Crystal, Space group, Case, lab value, Theory, Remark, Result
HfAl4GeSb, "Amm2, #38", -, -, DFT-r2SCAN, -, volume per atom 20.3 Å^3/atom
Co11Pt4Ge, "I4/mmm, #139", -, -, DFT-r2SCAN, -, volume per atom 12.3 Å^3/atom
Na2Ti5Se8, "Cm, #8", -, -, DFT-r2SCAN, -, E_f -1.31 eV per atom
Tl3Ba3HfIrTa4O18, "P-3m1, #164", -, -, DFT-r2SCAN, -, bulk modulus B 190 GPa
ZrZnBi2, "Pnma, #62", -, -, r²SCAN+rVV10, -, magnetization M 0.00 μ_B/atom
Mo3Mn2C, "P4132, #213", -, -, DFT-r2SCAN, -, shear modulus 99 GPa; Young's modulus (Y) 258 GPa
MgIn, P4/mmm, no spin, -, DFT-r2SCAN, -, E_f -0.14 eV per atom
Re(NH3)2O(OH)2·2H2O, "C2/m, #12", -, -, r²SCAN+rVV10, the magnetic order is undecided, highest magnetic moment on any atom 0.13 μB; magnetic polarization J 0.02 T; modulus of the electron spin polarization P(EF) 45 %; ferromagnetic stabilization energy relative to the lowest competing magnetic order 0.0 meV per magnetic atom
ordered In0.5Ga1.5S3, "Pnma, #62", -, -, "PET-MAD, harmonic, on a structure that the potential relaxed and DFT didn't", -, "lowest zone-center optical phonon frequency (MLIP, imaginary shown as negative) -32 cm-1; MLIP highest zone-center phonon frequency without the non-analytical correction 423 cm-1; lowest vibrational wavenumber among modes that double the unit cell (machine-learned force field, negative when imaginary) -32 cm-1; most negative phonon frequency (MLIP, 0 if no imaginary modes) -32 cm-1; upper limit of the phonon spectrum predicted by an ML potential 423 cm-1"
MnCoNi2Ge2, Pmma, -, -, DFT-r2SCAN, -, highest magnetic moment on any atom 3.47 μB; magnetic polarization J 0.00 T; modulus of the electron spin polarization P(EF) 0.00 %; ferromagnetic stabilization energy relative to the lowest competing magnetic order -7 meV per magnetic atom
BPO4, "C2221, #20", -, "BPO4 (I-4): bulk modulus 56 GPa (powder, high-pressure X-ray diffraction)", DFT-r2SCAN, -, bulk modulus B 54 GPa
DyMn8Si, Cmcm, -, -, DFT-r2SCAN, -, volume per atom 16.2 Å^3/atom
LiCo4Mn5Al5P5N20, "I-4, #82", -, -, DFT-r2SCAN, -, D_calc 4.36 g/cc; energy relative to the most stable decomposition products 0 meV per atom; cohesive energy Ec 5.00 eV per atom; DOS(EF) 0.16 per eV per atom
PdScAlTe5, R-3m, no spin, -, r²SCAN+rVV10, -, E_f -0.70 eV per atom
PrH3, "Imm2, #44", -, -, DFT-r2SCAN, -, volume per atom 10.5 Å^3/atom
ScHf2Ni9, "R-3m, #166", "(10-11) surface plane, ISPIN = 1", -, DFT-PBEsol, -, γ_surf 2.56 J/m²